HSEsol predicts that Mo2Ga2C (space group P63/mmc) has a bulk modulus K of 187 GPa. Measurements on Mo2Ga2C (P63/mmc) find a bulk modulus of 139 GPa (synchrotron X-ray diffraction in a diamond anvil cell). GGA-PBEsol gives AgV2Zr3 (space group P4/mmm, no. 123) a bulk modulus K of 122 GPa. SOGGA predicts that W2S5O (space group I4/mmm, no. 139) has a bulk modulus K of 120 GPa. PET-MAD-S 1.6 (machine-learned potential) gives Ca3PdCu (space group P21/m) a bulk modulus K of 35 GPa. GGA-PBEsol gives Hf2ZrVMn2Si4 (space group Cm) a bulk modulus K of 172 GPa. GGA-PBEsol predicts that Sn6NiCoFe4 (space group Immm, no. 71) has a bulk modulus K of 134 GPa. PET-OMat-S (machine-learned potential) gives V2Fe3Al (space group P4/mmm) a bulk modulus K of 186 GPa. PET-OMat-S (machine-learned potential) gives CoRhNb2 (space group P4/mmm, no. 123) a bulk modulus K of 198 GPa.